Q: What does HSE give for a neutral As-site vacancy (next to 1 B) in As<sub>3</sub>B<sub>4</sub>Ga<sub>2</sub>Sb<sub>3</sub> in P3m1 (36-atom cell, from the pure elements) (remark: doubtful: it includes the strain energy of another functional's geometry)?
A: The E<sub>f</sub> is 2.95 eV.

Q: What does r²SCAN give for the (110) surface of ZrVAg in P4/nmm (8.6 Å film)?
A: The E<sub>vac</sub> − E<sub>F</sub> is 3.97 eV.

Q: What does HISS give for Ni<sub>2</sub>PdSn<sub>4</sub> in R-3m?
A: The DOS within ~0.2 eV of E<sub>F</sub> is 0.261 states/eV per atom.

Task: estimate the HSE result for a neutral Ti vacancy (4-fold site) in Ti4ZnN2 in Cmcm (42-atom cell, from the pure elements) (remark: doubtful: it includes the strain energy of another functional's geometry).
Answer: E<sub>f</sub> 4.93 eV

Q: What does r²SCAN+SOC give for a neutral Cu-on-Ga antisite (5-fold site) in La2Cu4Ga3Sn in P-4m2 (30-atom cell)?
A: The DOS within ~0.4 eV of E<sub>F</sub> is 0.509 states/eV per atom.

Q: What does WC give for an In substitutional on Sb in Cu<sub>3</sub>S<sub>4</sub>Sb in Pmn2<sub>1</sub> (1 in 4)?
A: The DOS within ~0.4 eV of E<sub>F</sub> is 0.397 states/eV per atom.

Task: estimate the BEEF-vdW result for the Co<sub>5</sub>CuGa<sub>4</sub>(101) surface in P4/mmm (11.1 Å film) (remark: doubtful: it includes the strain energy of another functional's geometry).
Answer: surface formation energy 2.09 J m-2

Task: estimate the r²SCAN result for AuCa<sub>6</sub>Pt<sub>5</sub> in Immm.
Answer: V/N 21.2 Å³/atom

Task: estimate the r²SCAN result for a Ge substitutional on Ni in Cu3Au-type Ni<sub>3</sub>Sn (1 in 24).
Answer: DOS within ~0.4 eV of E<sub>F</sub> 0.573 states/eV per atom

Q: What does HISS give for the AlBiS<sub>2</sub>(11-20) surface in R-3m (5.2 Å film)?
A: The calculated electronic band gap is 0.17 eV.

Task: estimate the GGA-PBEsol result for the Ge<sub>4</sub>SnTe<sub>5</sub>(010) surface in Cm (4.2 Å film).
Answer: electron affinity (EA) 4.05 eV

Task: estimate the mBEEF result for the Ag<sub>2</sub>BeS<sub>4</sub>Sn(100) surface in I-42m (13.1 Å film).
Answer: valence band maximum below the vacuum level 5.67 eV

Task: estimate the r²SCANh result for Sb substituting for Te (4-fold site) in Cs2Te3 in Immm (1 in 21).
Answer: cell spin magnetic moment 1 μB and largest local spin magnetic moment μ<sub>spin</sub> 0.407 μB

Q: What does GGA-PBEsol give for a Ti substitutional on Hf in Hf<sub>2</sub>PdSi<sub>2</sub> in P4/mbm (1 in 12)?
A: The DOS within ~0.4 eV of E<sub>F</sub> is 0.370 states/eV per atom.

Task: estimate the HSE result for a Bi substitutional on As in 2H-AsGa (1 in 24) (remark: doubtful: it includes the strain energy of another functional's geometry).
Answer: substitutional energy 1.26 eV

Q: What does GGA-PBEsol give for wurtzite HgSe in P6<sub>3</sub>mc (remark: doubtful: two programs disagree under PBEsol)?
A: The V/N is 29.0 Å³/atom.
When HgSe (F-43m) is measured, the volume is 28.15 Å³/atom (diffraction).

Q: What does HSE give for a neutral Sr-site vacancy (12-fold site) in BaSr<sub>2</sub>Zn in P4mm (32-atom cell, from the pure elements) (remark: doubtful: it includes the strain energy of another functional's geometry)?
A: The E<sub>f</sub> is 0.89 eV.

Task: estimate the MACE-MPA-0 (machine-learned potential) result for a neutral Nb antisite on the Co site (site 2 of 2) in Co<sub>8</sub>Nb<sub>2</sub>TaTi in P-4m2 (24-atom cell, from the pure elements).
Answer: E<sub>f</sub> 0.84 eV

Q: What does mBEEF give for the wurtz-stannite Ag<sub>2</sub>S<sub>4</sub>SiZn(010) surface (13.8 Å film)?
A: The valence band maximum below the vacuum level is 5.67 eV.

Q: What does DSH give for a neutral N-site vacancy (next to 3 Mg and 3 Mo) in MgMo<sub>2</sub>N<sub>4</sub>Zn in P-3m1 (32-atom cell)?
A: The calculated widest band gap in the vicinity of the Fermi level is 0.291 eV, the calculated energy gap between occupied and unoccupied states is 0.291 eV, the cell spin magnetic moment is 1 μB and the largest local spin magnetic moment μ<sub>spin</sub> is 0.391 μB.

Task: estimate the HSE result for a Ge substitutional on Ga in GaN<sub>2</sub>Ti<sub>4</sub> in Cmcm (1 in 6).
Answer: DOS within ~0.4 eV of E<sub>F</sub> 0.330 states/eV per atom

Task: estimate the GGA-PBEsol result for CdMg<sub>2</sub>Se<sub>4</sub>Zn in I-42m.
Answer: lowest q = 0 optical phonon frequency ν<sub>opt</sub> (minus sign if imaginary) 59.53 cm^-1

Task: estimate the HSE result for the AsS<sub>2</sub>Y<sub>3</sub>(10-10) surface in P-3m1 (13.6 Å film).
Answer: DOS within ~0.2 eV of E<sub>F</sub> 0.300 states/eV per atom

Q: What does BLYP give for BaCu<sub>2</sub>Ni in R-3m (remark: doubtful: it includes the strain energy of another functional's geometry)?
A: The E<sub>f</sub> is -0.10 eV atom⁻¹.

Q: What does HSE give for a film with its surfaces parallel to the (10-10) planes of As<sub>2</sub>In<sub>2</sub>Mg (about 10 Å thick (on the ordered crystal's own axes), with Tl for the outermost In)?
A: The E<sub>vac</sub> − E<sub>F</sub> is 4.58 eV.

Task: estimate the r²SCAN result for Ce<sub>4</sub>CuIn<sub>2</sub>Pt<sub>3</sub> in Amm2.
Answer: average distance d<sub>avg</sub> from Cu to the 9 nearest atoms 2.971 angstrom

Q: What does r²SCAN give for the CCrTi(11-20) surface in R3m (8.9 Å film)?
A: The DOS within ~0.2 eV of E<sub>F</sub> is 0.627 states/eV per atom.

Q: What does r²SCAN give for a neutral Sc-site vacancy in AlInN<sub>4</sub>Sc<sub>2</sub> in P4/mmm (32-atom cell)?
A: The average outward movement of the atoms coordinating the defect site is 0.088 angstrom and the maximum atomic displacement in the host lattice is 0.234 angstrom.

Q: What does GGA-PBEsol give for a neutral Rh antisite on the Ge site in Al<sub>6</sub>Ge<sub>2</sub>Rh in P31m (54-atom cell)?
A: The DOS within ~0.4 eV of E<sub>F</sub> is 0.266 states/eV per atom.

Task: estimate the MACE-MPA-0 (machine-learned potential) result for OScZr<sub>3</sub> in Pm-3m.
Answer: V/N 18.8 Å³/atom

Q: What does optB88-vdW give for the NbRu<sub>5</sub>(100) surface in Cmmm (7.6 Å film) (remark: doubtful: it includes the strain energy of another functional's geometry)?
A: The surface formation energy is 3.09 J m-2.

Q: What does GGA-PBEsol give for the CeMgSn<sub>2</sub>(101) surface in I-42m (13.5 Å film)?
A: The net magnetization is 0.19 μB per atom.